Simulation summary

[HSE06] InPt2Si2 (space group No. 12): calculated Eg = 0.0 eV
[LDA] LaYO2Te (space group No. 107): calculated Eg = 1.6 eV
[r²SCAN] Al2CO (space group No. 115): calculated Eg = 1.4 eV
[HSE06] Al2STe2 (space group No. 109): calculated Eg = 2.4 eV
[PBEsol] ZrSi2C3 (space group Imm2), -3.6% biaxial strain in the (100) plane, other dimensions held (remark: doubtful: the gap is so narrow that the bands may be crossed or inverted): calculated Eg = 0.1 eV
[B3LYP] CsIrTe2 (space group No. 194): calculated Eg = 1.9 eV
[HSE06] Sn3AsO4F3 (space group R3), on the lattice of Sn3PO4F3: calculated Eg = 4.5 eV
[HSE06] SrZrSi2O7 (space group C2): calculated Eg = 6.5 eV
[PBEsol+D3] LiCa2NS (space group No. 123): calculated Eg = 0.9 eV
[PBEsol] Pt2CuZn (space group No. 65): calculated Eg = 0.0 eV
[DD-RSH-CAM] MgCu2S2 (space group P-3m1): calculated Eg = 2.5 eV
[WC] NbCrN (space group P4/nmm), +4.5% shear strain between [100] and [001]: calculated Eg = 0.0 eV
[GW (G0W0@PBEsol)] Li4BaP2 (space group No. 166): calculated Eg = 1.4 eV
[PBE0] ordered SnS1.5Se0.5 (space group No. 2): calculated Eg = 2.3 eV
[GW (G0W0@r2SCAN)] Rb2TeBr6 (space group No. 87): calculated Eg = 3.7 eV; vs measured: Rb2TeBr6 (Fm-3m): band gap = 2.19 eV (experimental optical value tabulated in a review)
[HSE06] ordered CsCaAs0.5Sb0.5 (space group No. 99): calculated Eg = 2.2 eV
[LDA] K2NaLuF6 (space group No. 87): calculated Eg = 5.4 eV
[PBEsol+DMFT] VGe (space group No. 198): calculated Eg = 0.0 eV
[HSE03+SOC] LiSr2AuO4 (space group No. 123): calculated Eg = 2.7 eV
[HSE06] ordered Mg0.75Hg0.25S (space group No. 215): calculated Eg = 3.0 eV
[HSE06] TiP-type ZrAs, shear strain of +3.6% between the [11-20] and [0001] directions: calculated Eg = 0.0 eV; vs measured: unstrained ZrAs (P63/mmc): band gap = 0 eV (metallic, no gap)
[SCAN+rVV10] HfZrSe10 (space group Amm2): calculated Eg = 0.0 eV
[optB86b-vdW] In3Al3As2Sb4 (space group No. 156): calculated Eg = 0.0 eV
[LDA] Pt2Mo-type VNi2 (space group No. 71), biaxial ε∥ = -2.4%, (001) plane: calculated Eg = 0.0 eV